Compound	Space group	Theory	Bulk elastic modulus [GPa]	experiment
K3SeI	Pnma, no. 62	r2SCAN+rVV10	13	-
ZnSnSbP	Cc, no. 9	r2SCAN+rVV10	61	-
Ti3Tc2Cd	P4/mmm, no. 123	r2SCAN meta-GGA	151	-
Mo3Zn2N	P4132, no. 213	r2SCAN+rVV10	249	-
Er2Ni5B4	C2/m, no. 12	r2SCAN meta-GGA	172	-
carbon dioxide (CO2)	P42/mnm, no. 136	r2SCAN+rVV10	11	CO2 (Pa-3): bulk modulus = 8 GPa (from measured speeds of sound)
CaMg3Ag2	P6/mmm, no. 191	r2SCAN meta-GGA	46	-
η-carbide-type Ti3Zn3O	-	r2SCAN meta-GGA	148	-